Formula & Symmetry & experiment & Theory & Result \\
\hline
CaZrMoO₆ & P2₁2₁2, #18 & - & PBE & ΔEf -2.79 eV/atom \\
K2TlH3S3 & R3 & - & r²SCAN & ΔEf -0.70 eV/atom \\
LiLaSi₂S₆ & C2, #5 & - & r²SCAN & computed Eg (direct) 2.93 eV \\
Bi₃InSe₆ & R3m, #160 & Bi1.5In0.5Se3 (alloy, R-3m): band gap = 0.6 eV (film, optical) & HSE06 & computed bandgap 0.98 eV \\
Ti₂MoB₆ & R-3m, #166 & - & r²SCAN & bulk elastic modulus 282 GPa \\
RbKCoO₃ & P2₁/m, #11 & - & r2SCAN+U & magnetization M 0.00 μB per atom \\
LiMn₆Bi₆ & P-62m, #189 & - & PBE & maximum local magnetic moment 3.63 μB; saturation magnetic polarisation Js 0.87 T; modulus of the electron spin polarization P(EF) 2 %; energetic preference for ferromagnetism over the lowest-lying alternative ordering 76 meV per magnetic atom \\
Cr₂TiO₆ & P4₂/mnm, #136 & - & r2SCAN+U & maximum local magnetic moment 1.88 μB; saturation magnetic polarisation Js 0.53 T; modulus of the electron spin polarization P(EF) 100 %; energetic preference for ferromagnetism over the lowest-lying alternative ordering 52 meV per magnetic atom \\